Calculated properties

Ge₃C (space group P4̄m2, No. 115), (110)-plane biaxial strain: -1.2%; GFN1-xTB (tight binding); cell volume per atom: 17.8 Å3/atom
LaSi₂ (lanthanum silicide) (space group I4/mmm, No. 139); DFT (PBEsol); cell volume per atom: 24.5 Å3/atom
In₃GaAlAs₅ (indium gallium aluminum arsenide) (space group Cm, No. 8); SevenNet-l3i5 (machine-learned potential); cell volume per atom: 27.2 Å3/atom
InGaSeTe (space group Ima2), -2.4% biaxial strain in the (001) plane; r2SCAN meta-GGA; cell volume per atom: 28.6 Å3/atom
Au-Ga compound AuGa₄ (space group Ccce, No. 68); PET-OMat-S (machine-learned potential); cell volume per atom: 19.3 Å3/atom
SrO (space group P63/mmc), started as wurtzite; RPBE; cell volume per atom: 21.5 Å3/atom; vs lab value: SrO (Fm-3m): volume = 14.99 Å³/atom (diffraction)
HfZrC₂ (hafnium zirconium carbide) (space group R3̄m, No. 166), (0001)-plane biaxial strain: +2%; DFT (PBE); cell volume per atom: 13.2 Å3/atom
W-Re compound WRe (space group Pm3̄m, No. 221); DFT (PBEsol); cell volume per atom: 15.2 Å3/atom
Mg₂Cd₂HgSe₅ (magnesium cadmium mercury selenide) (space group P3m1, No. 156); DFT (PBE); cell volume per atom: 28.9 Å3/atom
HfTiSi₂ (hafnium titanium silicide) (space group Pmmm, No. 47); DFT (PBEsol); cell volume per atom: 15.6 Å3/atom
Sn₃SiO₈ (space group Cmmm, No. 65), ordered Pmmm structure with 50% unlike-atom pairs; MACE-MPA-0+D3(BJ) (machine-learned potential); cell volume per atom: 11.1 Å3/atom
Eu2CuHg8 (space group P4/mmm); PBE+U; cell volume per atom: 26.7 Å3/atom
Mn₂AlO₄ (manganese aluminum oxide) (space group Imma, No. 74), (001)-plane biaxial strain: +0.5%; CHGNet 0.3.0 (machine-learned potential); cell volume per atom: 11.0 Å3/atom
Ta-Nb-Ru compound Ta₃NbRu₄ (space group Pmmm, No. 47), at 6 GPa; DFT (PBEsol); cell volume per atom: 15.2 Å3/atom
FePtNi6 (space group P4/mmm), +1.5% biaxial strain in the (001) plane; EAM (force field); cell volume per atom: 11.3 Å3/atom
Y₂Sc₃InN₆ (yttrium scandium indium nitride) (space group C2/m, No. 12); PET-OMAD-S+D3(BJ) (machine-learned potential); cell volume per atom: 12.1 Å3/atom
Fe2GaP (space group P21), +4.5% biaxial strain in the (001) plane; DFT (PBEsol); cell volume per atom: 12.0 Å3/atom
ZrIrSi₂ (zirconium iridium silicide) (space group Pmn2₁, No. 31); PET-OMat-S (machine-learned potential); cell volume per atom: 15.5 Å3/atom
V₂HfTa₂C₅ (vanadium hafnium tantalum carbide) (space group Immm, No. 71); PET-OMat-S (machine-learned potential); cell volume per atom: 10.7 Å3/atom
SnSiO₄ (space group I4₁/a, No. 88); PW91; cell volume per atom: 10.2 Å3/atom
TiCoGeSi₃ (space group C2, No. 5); SevenNet-l3i5 (machine-learned potential); cell volume per atom: 13.6 Å3/atom
Ir-Ga compound IrGa₃ (space group P4₂/mnm, No. 136); r2SCAN meta-GGA; cell volume per atom: 17.6 Å3/atom
BaHfH₆ (barium hafnium hydride) (space group R3̄m, No. 166), at 6 GPa; DFT (PBE); cell volume per atom: 8.6 Å3/atom
SnCSi₂Te₈ (space group P3m1, No. 156); PBE+D3(BJ); cell volume per atom: 53.7 Å3/atom